Calculated properties

A sheet of SnCrTe3 was studied in DFT-PBEsol, where its net magnetic moment equals 0.60 μB/atom.
A sheet of HfZrTiSe6 (space group P312) (2 layers) was studied in PBE+D3(BJ), where its mean distance to the nearest neighbour equals 2.597 Å, its height between the outermost atoms equals 9.183 Å and its mean spacing of the layers equals 6.018 Å.
monoclinic TiNbSi4 (space group P21/m) was studied in SevenNet-0 (machine-learned potential), where its shear modulus (Hill average) equals 43.86 GPa, its Young's modulus (Hill average) equals 119.7 GPa, its Poisson's ratio (Hill average) equals 0.364, its longitudinal speed of sound in a polycrystal equals 6.584 km/s, its transverse speed of sound in a polycrystal equals 3.040 km/s and its elastic Debye temperature equals 415.7 K.
Within DFT-PBE, a (0001) slab of trigonal SnO2 (tin dioxide) (space group P3121) (film thickness 12.8 Å) is found to have a mean distance to the nearest neighbour of 1.979 Å, a distance between the film's outermost nuclei of 9.824 Å and a shortest distance between two atoms of 1.942 Å.
In substituting for Si (site 3 of 4) in Ba3SrSi8 (space group C2/m) (1 in 24) was studied in DFT-PBEsol, where its density of states within about 0.4 eV of the Fermi level equals 0.354 states/eV per atom.
Within DFT-PBE, the hexagonal MnNbC2 (10-10) surface (space group P63/mmc) (film thickness 4.9 Å) (remark: doubtful) is found to have a calculated band gap of 0.00 eV.
Within DFT (r2SCAN), the neutral point defect Vac_Zn (site 2 of 2) in orthorhombic Ag3Zn3Ge2 (space group Pmm2) (32-atom supercell) (remark: doubtful) is found to have a density of states within about 0.4 eV of the Fermi level of 0.266 states/eV per atom.
hexagonal ThAl2 (space group P6/mmm) was studied in SevenNet-l3i5 (machine-learned potential), where its volume equals 23.4 Å³/atom. When ThAl2 (P6/mmm) is measured, the volume is 23.13 Å³/atom (diffraction).
the hexagonal cadmium telluride (11-20) surface (film thickness 7.0 Å) was studied in DFT-PBE, where its calculated band gap equals 1.77 eV. In the lab, CdTe (wurtzite, P63mc) shows a band gap of 1.53 eV (nanostructure, micro-photoluminescence).
the tetragonal MoGeSi (110) surface (space group I4mm) (film thickness 9.3 Å) was studied in PBEsol+SOC, where its work function equals 4.35 eV.
A thin (0001)-oriented layer of Ti (titanium) (approx. thickness 12 Å, Nb instead of the outermost Ti) was studied in AM05, where its work function equals 3.31 eV.
Au (gold) was studied in SevenNet-l3i5 (machine-learned potential), where its bulk modulus equals 139 GPa. Experiment gives it a bulk modulus of 180 GPa (fcc).
Within HSE06@PBE, a 2D sheet of monoclinic ordered Hf0.5Zr0.5S2 (space group C2/m) (1-layer slab) is found to have a calculated smallest direct gap of 2.209 eV.
Within DFT-PBE, monoclinic PdTeSe (space group P21/c) is found to have a shortest distance between two atoms of 2.440 Å.
A 2D sheet of rhombohedral SnHfO3 (space group R-3) (1-layer slab) was studied in DFT (LDA), where its cleavage energy equals 0.28 J/m2.
monoclinic ordered Ta0.25Nb0.75As0.25P0.75 (space group Cm) was studied in PET-MAD-S 1.6 (machine-learned potential), where its shear modulus (Hill average) equals 97.35 GPa, its Young's modulus (Hill average) equals 244.3 GPa, its Poisson's ratio (Hill average) equals 0.255, its longitudinal speed of sound in a polycrystal equals 6.088 km/s, its transverse speed of sound in a polycrystal equals 3.492 km/s and its elastic Debye temperature equals 455.4 K.
Within DFT (r2SCAN), the neutral point defect N_C in tetragonal TiNbCN (space group P4/mmm) (32-atom supercell) is found to have a mean outward shift of the defect site's first shell of neighbours of 0.050 Å and a largest shift of a host atom of 0.057 Å.
the cubic cadmium selenide (110) surface (space group F-43m) (film thickness 4.4 Å) was studied in revPBE (remark: doubtful: it includes the strain energy of another functional's geometry), where its surface energy equals 0.14 J/m2.
the hexagonal NiCu (11-20) surface (space group P-6m2) (film thickness 7.4 Å) was studied in DFT-PBEsol, where its mean distance to the nearest neighbour equals 2.384 Å, its distance between the film's outermost nuclei equals 6.121 Å and its shortest distance between two atoms equals 2.330 Å.
Within DFT (r2SCAN), the point defect H_O (next to 3 Mg and 1 Zn) in trigonal MgZn2O3 (space group P3m1) (site fraction 1/12) is found to have a substitution energy of 6.11 eV.
Within DFT (r2SCAN), N substituting for O (6-fold site) in BaTiO3 (space group Cmm2) (under +2.4% of biaxial strain in the (110) plane, 1 in 18) is found to have a calculated gap between filled and empty levels of 1.372 eV.
Within DFT-PBE, the trigonal Fe2Ni (10-10) surface (space group P-3m1) (film thickness 14.0 Å) is found to have a calculated band gap of 0.00 eV.
Within DFT-PBEsol, tetragonal BaLaCuBO5 (space group P4bm) is found to have a density of states within about 0.4 eV of the Fermi level of 0.096 states/eV per atom.
Within MACE-MPA-0 (machine-learned potential), the point defect Cd_Ga in GaN (gallium nitride) (site fraction 1/18) is found to have a substitution energy of 2.53 eV.